First-principles data

* SnSi₂Ge₃ in Cm: PET-OMAD-S (machine-learned potential) lowest zone-centre optic mode frequency (negative when imaginary) 63.65 cm^-1
* Sn₄SSeTe₂ in R3m, on the lattice of Pb4SSeTe2: MACE-MPA-0 (machine-learned potential) (remark: without LO-TO splitting) highest-frequency Γ mode without LO–TO splitting 186 cm^-1
* Ga₂Al₃As₅ in R3m, at 4 GPa: DFT-r2SCAN lowest zone-centre optic mode frequency (negative when imaginary) 49.55 cm^-1, orientationally averaged electronic relative permittivity εr,∞ 9.102, mean long-wavelength refractive index 3.017
* Sr₄PtAu in P4/mmm: MACE-MPA-0 (machine-learned potential) E_f -0.59 eV atom⁻¹
* ZnSe in P3m1, on the lattice of ZnS: DFT-PBEsol (remark: without LO-TO splitting) highest-frequency Γ mode without LO–TO splitting 294 cm^-1 [measured: unstrained ZnSe (zinc blende, F-43m): highest zone-centre phonon = 205 cm⁻¹ (powder, 300 K, Raman scattering)]
* MgCdZn₄O₆ in P3m1: r2SCAN+D3(BJ) hole eff. mass (directional harmonic avg.) 0.866 m0
* Ti₂Al₂CN in Imm2: DFT-HSE06 density of states within about 0.2 eV of the Fermi energy 0.302 states/eV per atom
* β-ZrMo₂O₈, +2% uniaxial strain along [100]: DFT-HSE06 computed min. direct gap 4.450 eV